[vdW-DF3-opt2] Pb2V2O5(SeO3)2 (P-1): formation energy per atom = -1.71 eV atom⁻¹
[HSE06+D3] SrMgSnSe4 (Fdd2): cell length a = 21.409 angstrom, b lattice parameter = 21.537 angstrom, unit-cell parameter c = 13.258 angstrom [experiment: a = 21.76, b = 21.858, c = 13.406 Å (293 K, diffraction, on the paper's own axes)]
[PBE+D3] face-centered cubic iridium: longitudinal sound velocity = 5.56 km s⁻¹, transverse sound velocity = 3.26 km s⁻¹, θ_D = 444 K [experiment: longitudinal speed of sound 5.38 km/s (298 K), transverse speed of sound 3042 m/s (polycrystal, 293 K), Debye temperature 420 K (calorimetric, fit of specific heat)]
[HSEsol] perovskite barium zirconium trisulfide (Pnma): cell length a = 7.056 angstrom, b lattice parameter = 9.911 angstrom, unit-cell parameter c = 6.944 angstrom [experiment: a = 7.06, b = 9.981, c = 7.025 Å (on the paper's own axes)]
[r2SCAN0] thorium oxide telluride (ThOTe) (P4/nmm) (remark: it relaxed far from the starting structure): cell length a = 4.025 angstrom, unit-cell parameter c = 8.981 angstrom [experiment: a = 4.117, c = 7.529 Å (100 K, diffraction)]
[MS2] calcium metagermanate perovskite (Pnma): formation energy per atom = -2.36 eV atom⁻¹ [experiment: CaGeO3 (P-1): formation enthalpy -1280 kJ/mol (298 K, thermochemical tables)]
[PBEsol] CeRhIn5 (P4/mmm): elastic tensor component C33 = 138 GPa, elastic tensor component C44 = 48.5 GPa, elastic tensor component C66 = 41.7 GPa [experiment: C33 141.4 GPa (tetragonal HoCoGa5 type, single crystal, 300 K, resonant ultrasound spectroscopy), C44 43.4 GPa (tetragonal HoCoGa5 type, single crystal, 300 K, resonant ultrasound spectroscopy), C66 41.8 GPa (tetragonal HoCoGa5 type, single crystal, 300 K, resonant ultrasound spectroscopy)]
[optB86b-vdW] LiLuF4 (I41/a): volume = 11.6 Å^3/atom